Computed values

Calculations on Y2Co5P2 (P4/mmm) (-1.5% biaxial strain in the (001) plane) with DFT-PBEsol yield a lattice constant a of 3.778 Å, a lattice constant c of 8.396 Å, a density of 7.405 g/cm³, a mean distance to the nearest neighbour of 2.337 Å, a shortest distance from P to its first shell of neighbours of 2.125 Å and a longest distance from P to its first shell of neighbours of 2.125 Å.
Calculations on CuMg4O5 (No. 71) with DFT-r2SCAN yield a lattice constant a of 2.971 Å, a lattice constant b of 4.199 Å, a lattice constant c of 14.84 Å, a density of 4.319 g/cm³ and a mean distance to the nearest neighbour of 2.089 Å.
When CH2ClI (Pna21) is measured, a = 7.967, b = 4.87, c = 21.351 Å (180 K, diffraction, on the paper's own axes). With r²SCAN+D3(BJ), we obtain for CH2ClI (Pna21) a lattice constant a of 8.005 Å, a lattice constant b of 4.648 Å, a lattice constant c of 21.27 Å, a density of 2.961 g/cm³, a mean distance to the nearest neighbour of 1.435 Å and a shortest distance from Cl to its first shell of neighbours of 1.768 Å.
Calculations on CdAgY2 (No. 123) (+1.2% biaxial strain in the (001) plane) with DFT-r2SCAN yield a lattice constant a of 3.706 Å, a lattice constant c of 7.351 Å, a density of 6.546 g/cm³, a mean distance to the nearest neighbour of 3.180 Å, a shortest distance from Cd to its first shell of neighbours of 3.244 Å and a longest distance from Cd to its first shell of neighbours of 3.706 Å.